First-principles data

With GGA-PBEsol, we obtain for orthorhombic calcium metatantalate [Imm2, No. 44] a volume of 13.0 Å³/atom. Experimentally, CaTa2O6 (Pnma) has a volume of 12.41 Å³/atom (diffraction).
With PBEsol+D3, we obtain for GaAl2As3 [P3m1] a volume of 22.8 Å³/atom.
With PET-OMat-S (machine-learned potential), we obtain for tetragonal ordered AgIn0.5Al0.5Se2 [I-4, No. 82] a volume of 27.1 Å³/atom.
Calculations on tetragonal Si7C [I-42m, No. 121] (at 5 GPa) with GGA-PBEsol yield a volume of 16.4 Å³/atom.